Computed values

We ran DD-r²SCANH with spin-orbit coupling on Pb2UO5 [C2/c] and found that its computed E_gap is 3.30 eV.
When GaO [R-3m] is calculated with DD-r²SCANH with spin-orbit coupling, the computed E_gap is 2.64 eV.
We ran DFT-HSE06 on ilmenite-type ZnGeO3 [R-3] and found that its computed E_gap is 4.37 eV.
We ran DFT-HSE06 on CuZn14Al9V8N32 [P1] and found that its computed E_gap is 2.62 eV.
We ran DFT-r2SCAN on CoNiGe [P63/mmc] and found that its computed E_gap is 0.00 eV.
When K3TlTiO2F4 [I4mm] is calculated with DD-r²SCANH with spin-orbit coupling, the computed E_gap is 4.02 eV.
When Ca4Sc7HfZr4AsS23 [P1] is calculated with DD-r²SCANH with spin-orbit coupling, the computed E_gap is 2.08 eV.
We ran DFT-HSE06 on ErY2CuO6 [P-1] (remark: 4f levels left out) and found that its computed E_gap is 2.22 eV.
When Li3ScCl6 [P63/mcm] is calculated with r²SCAN+rVV10, the computed E_gap is 3.67 eV.
We ran DFT-HSE06 on BeGeSi29N40 [Pm] and found that its computed E_gap is 4.47 eV.
When NaSr2I5 [Pbam] is calculated with HSE06+D3, the computed E_gap is 3.74 eV.
We ran DD-RSH-CAM with spin-orbit coupling on CdI2-type HfS2 and found that its computed E_gap is 2.07 eV. Experiment gives it a band gap of 2.06 eV (an indirect gap, at 20 K, by optical transmittance and thermoreflectance, on a single crystal).